With PBE, we obtain for Ag2Se (Cmce) (remark: doubtful: it relaxed to a cell whose proportions differ from the given one's by over 8%) an average volume per atom of 21.3 A^3/atom. Measurements on Ag2Se (P212121) find a volume of 19.80 Å³/atom (diffraction). With MACE-MPA-0 (machine-learned potential), we obtain for HgZn2O3 (P3m1) a G_VRH of 25.71 GPa, an isotropic Young's modulus in the Voigt–Reuss–Hill (VRH) scheme of 71.29 GPa, a stiffness matrix element C11 of 145.1 GPa, a stiffness matrix element C12 of 76.24 GPa, a stiffness matrix element C13 of 76.39 GPa and a stiffness matrix element C33 of 203.4 GPa. Calculations on ZrSiN2O (Cc) with PBE yield a bulk modulus B of 126 GPa. Calculations on a sheet of In2GaSe3 with HSE06@PBE yield a calculated lowest direct bandgap of 2.565 eV. Calculations on ScSi3 (Pm-3m) (on the lattice of ScGa3) with PET-OMat-S (machine-learned potential) yield a bulk modulus B of 73 GPa. With r2SCAN, we obtain for SrGaAl2Si (P-3m1) (+2% uniaxial strain along [1-100]) an a-axis lattice constant of 4.220 angstrom, a c of 15.41 angstrom, a ρ_calc of 3.397 g/cm³, an average nearest-neighbor distance of 2.691 angstrom, a shortest Al–neighbor distance in the first coordination shell of 2.551 angstrom and a longest Al bond length in the first coordination shell of 2.988 angstrom. Calculations on WMoO6 (P4/nmm) with PBEsol yield an average volume per atom of 13.9 A^3/atom. Calculations on SrAg2Si2 (I4/mmm) (+3% biaxial strain in the (001) plane, other dimensions held) with PBEsol yield an electronic DOS in a window of about ±0.2 eV centered on the Fermi energy of 0.318 states/eV per atom, a total energy per atom referenced to zero strain of 17.97 meV per atom and an average in-plane stress (tensile positive) of 4.599 GPa.